Simulation summary

When unstrained BaAgAs (P63/mmc) is measured, a = 4.613, c = 8.896 Å (diffraction). Calculations on BaAgAs (P63/mmc, no. 194) (ε_[0001] = -0.75%, uniaxial) with PBE yield an a-axis length of 4.666 Å, a unit-cell parameter c of 9.026 Å, a ρ of 6.246 g/cm^3, a mean nearest-neighbor separation of 2.967 Å, a minimum distance from As to its nearest neighbors of 2.694 Å and a longest As bond length in the first coordination shell of 2.694 Å.

Calculations on Fe2CoPd (P4/mmm, no. 123) with PBEsol yield an a-axis length of 3.683 Å, a unit-cell parameter c of 3.564 Å, a ρ of 9.515 g/cm^3 and a mean nearest-neighbor separation of 2.563 Å.